With PET-OMAD-S+D3(BJ) (machine-learned potential), we obtain for tetragonal ILaO [P4/nmm] a volume of 24.3 Å³/atom. As measured, it has a volume of 26.12 Å³/atom (diffraction).
Calculations on neutral interstitial F in rhombohedral GeSb2Se2Te2 [R3m] (28 atoms per supercell, pure elements as reference) with rev-vdW-DF2 yield a defect formation energy of -2.23 eV.
Calculations on monoclinic LiNiO2 [C2/m] with DFT-PBE yield a net moment of 0.25 μB/atom.
Calculations on the (100) surface of orthorhombic GeSiSn [Ima2] (8.2 Å thick hydrogen-passivated film) with RPBE yield an ionization energy of 4.45 eV.